Calculated properties

1. V2S5 in P2_1/m, monoclinic, -0.5% uniaxial deformation along [010]: r2SCAN+D3(BJ) mean atomic volume 20.0 Å³/atom
2. Bi2CN2O2 in P-3m1, trigonal, -1.2% equibiaxial strain in (10-10): PET-OMat-S (machine-learned potential) mean atomic volume 15.8 Å³/atom
3. Ta2B in I4/mcm, tetragonal, -1.5% uniaxial deformation along [100]: r2SCAN mean atomic volume 13.5 Å³/atom [experiment: unstrained Ta2B (I4/mcm): volume = 13.56 Å³/atom (diffraction)]
4. Cr2GaN in R3m, rhombohedral, FM state: r2SCAN (remark: doubtful) mean atomic volume 11.7 Å³/atom
5. Ti2FeCo2 in Immm, orthorhombic, +2% uniaxial deformation along [001]: EAM (force field) mean atomic volume 14.3 Å³/atom
6. Mo3Se3S2Te in Cm, monoclinic: GFN1-xTB (tight binding) (remark: doubtful: it relaxed to a cell whose proportions differ from the given one's by over 8%) mean atomic volume 19.0 Å³/atom
7. Nb3HfO8 in Pmmm, orthorhombic, -1% uniaxial deformation along [100]: PET-OMAD-S (machine-learned potential) mean atomic volume 11.9 Å³/atom
8. TiSnPt2S8 in C2/m, monoclinic, +1.6% uniaxial deformation along [001]: PET-OMAD-S+D3(BJ) (machine-learned potential) mean atomic volume 19.1 Å³/atom
9. CdMg3Se4 in I-42m, tetragonal: HSE06 mean atomic volume 26.9 Å³/atom
10. Mg4ZnSeTe4 in Cm, monoclinic, +2.25% equibiaxial strain in (001): HSE06 mean atomic volume 31.8 Å³/atom
11. K2Li2SrP2 in R-3m, rhombohedral, -3% equibiaxial strain in (0001): PET-MAD-S 1.6 (machine-learned potential) mean atomic volume 30.2 Å³/atom
12. Pd10CdGaAs2 in Pmmm, orthorhombic: r2SCAN mean atomic volume 15.8 Å³/atom
13. Na2US3 in C2/m: MACE-MPA-0+D3(BJ) (machine-learned potential) mean atomic volume 21.9 Å³/atom
14. Cd3SbBr3 in Pm-3m, cubic: WC mean atomic volume 27.4 Å³/atom
15. SnFeH in Pmma, orthorhombic: rVV10 mean atomic volume 12.5 Å³/atom
16. Li2Ba2BiSb in Imma, orthorhombic: r2SCAN mean atomic volume 32.0 Å³/atom
17. Cs2AgBiCl6 in P4/mmm, tetragonal, P4/mmm ordering, 67% unlike pairs: PBEsol mean atomic volume 30.6 Å³/atom [experiment: Cs2AgBiCl6 (Fm-3m): volume = 31.43 Å³/atom (293 K, diffraction)]
18. Ca2Al2Te5 in P-3m1: rev-vdW-DF2 mean atomic volume 32.8 Å³/atom
19. C12H4F4Cl2Se2 in P-1, triclinic, -0.5% uniaxial deformation along [010]: r2SCAN+D3(BJ) mean atomic volume 13.3 Å³/atom
20. rock-salt ScN, -0.75% equibiaxial strain in (110): HSE12 mean atomic volume 11.2 Å³/atom [experiment: unstrained ScN (Fm-3m): volume = 11.46 Å³/atom (diffraction)]
21. ZrTi3B2 in P1, triclinic, P1 ordering, 46% unlike pairs: PBEsol mean atomic volume 13.6 Å³/atom
22. Be2SnPbAs4 in I-4, tetragonal, external pressure of 4 GPa: PBEsol mean atomic volume 21.2 Å³/atom
23. Hf4MgC2As in P-6m2, hexagonal: r2SCAN mean atomic volume 17.0 Å³/atom
24. TiSiO4 in I4_1/a, tetragonal, +4.5% uniaxial deformation along [110]: MACE-MPA-0 (machine-learned potential) mean atomic volume 9.3 Å³/atom
25. Ca4Bi4O8IBr3 in Cm, monoclinic, -1.5% equibiaxial strain in (010): PBEsol mean atomic volume 19.3 Å³/atom
26. C18H12IN3O3 in P-1, triclinic: r2SCAN+D3(BJ) mean atomic volume 10.4 Å³/atom
27. FeCo4Ni8 in C2/m, monoclinic, external pressure of 6 GPa: SevenNet-l3i5 (machine-learned potential) mean atomic volume 10.5 Å³/atom
28. Rb2SnSe2O8 in R-3m, rhombohedral: PBEsol mean atomic volume 16.0 Å³/atom
29. Sr4MgZnSb4 in Cm, monoclinic, +0.75% equibiaxial strain in (001): PBEsol mean atomic volume 32.3 Å³/atom
30. CaCePd2As2 in Pmma, -1.6% uniaxial strain along [001]: PBEsol mean atomic volume 20.2 Å³/atom
31. C4H10N12O8 in C2/c, monoclinic, external pressure of 6 GPa: r2SCAN+D4 mean atomic volume 8.0 Å³/atom [experiment: C4H10N12O8 (C2/c) at ambient pressure: volume = 10.27 Å³/atom (296 K, diffraction)]
32. Nb2MoO8 in Cmm2, orthorhombic: r2SCAN mean atomic volume 14.0 Å³/atom